DFT results

| Crystal | Space group | System | experiment | Functional | Remark | Conduction band minimum below the vacuum level [eV] |
|---|---|---|---|---|---|---|
| MoSeTe | P6_3mc | 2D sheet, 2 layers | - | optB88-vdW | doubtful | 3.68 |
| antiferrodistortive strontium titanium oxide(100) slab | - | 8.3 Å film | SrTiO3 (Pm-3m): electron affinity = 3.9 eV | DFT-r2SCAN | - | 3.56 |
| BiSbS3 | C2/m | sheet, 2 layers | - | PBE+D3 | - | 4.82 |
| Hg2ZnS2Se | P3m1 | (11-20) surface, 6.2 Å film | - | DFT-HSE06 | - | 4.26 |
| boron nitride | P-6m2 | 2D sheet, 3 layers | BN (cubic, F-43m): electron affinity = -0.3 eV | DFT-PBE | - | 1.36 |
| BaCdPF(100) slab | P4/nmm | 13.1 Å film | - | DFT-HSE06 | - | 2.20 |
| SnSi2CGe2 | P3m1 | (11-20) surface, 3.8 Å film | - | DFT-r2SCAN | - | 4.31 |
| BaAg2SnSe4(010) slab | I222 | 11.1 Å film | - | DFT-PBEsol | - | 4.17 |
| silicon disulfide | - | (110)-oriented film, about 14 Å thick, with Te for the outermost S | - | DFT-r2SCAN | - | 4.15 |
| InGaNAs(11-20) slab | P3m1 | 7.1 Å film | - | DFT-PBE | - | 4.26 |
| ZrSnS4 | P2/m | 2D sheet, 1 layer | - | PW91 | - | 6.36 |
| HgZnS2(11-20) slab | R3m | 8.1 Å film | - | PBE+D3(BJ) | - | 4.57 |
| MgZn3S2Se2(11-20) slab | P3m1 | 6.0 Å film | - | PW91 | - | 3.63 |
| tetragonal BaO2 | I4/mmm | (110) surface, 16.0 Å film | - | r²SCAN+D3(BJ) | - | 0.62 |
| 4H-SiC | P63mc | (10-10) surface, 5.3 Å film, hydrogen-capped | - | DFT-PBEsol | - | 2.05 |
| gallium(III) phosphide(110) slab | - | 11.5 Å film | electron affinity = 3.45 eV (single crystal, (110) face, cleaved surface, approximate preliminary value, photoemission) | DFT-PBEsol | - | 4.28 |
| tantalum(V) oxide(010) slab | Pmmn | 6.5 Å film | Ta2O5 (phase not stated): electron affinity = 3.3 eV | AM05 | - | 3.67 |
| Cd5S2Se2Te(100) slab | Imm2 | 4.3 Å film | - | rev-vdW-DF2 | - | 3.84 |
| Hf2PS2Cl | Pm | 2D sheet, 4 layers | - | optB86b-vdW | doubtful | 5.46 |
| hexagonal GaTe | P63/mmc | sheet, 1 layer | - | PBE+D3 | - | 3.80 |
| SnS2 | Fd-3m | (001) surface, 13.2 Å film | SnS2 (2H polytype, hexagonal layered, P-3m1): electron affinity = 4.16 eV (single crystal, (001) face, 300 K, IPES and XPS secondary electron cut-off) | TPSS | - | 5.08 |
| wurtzite cadmium(II) oxide(11-20) slab | - | 7.3 Å film | - | PBE+D3 | - | 5.16 |
| PtPdTe4(001) slab | P2_1/c | 6.6 Å film | - | DFT-PBEsol | - | 4.63 |
| lonsdaleite silicon(10-11) slab | - | 10.3 Å film, hydrogen-capped | - | PW91 | - | 3.84 |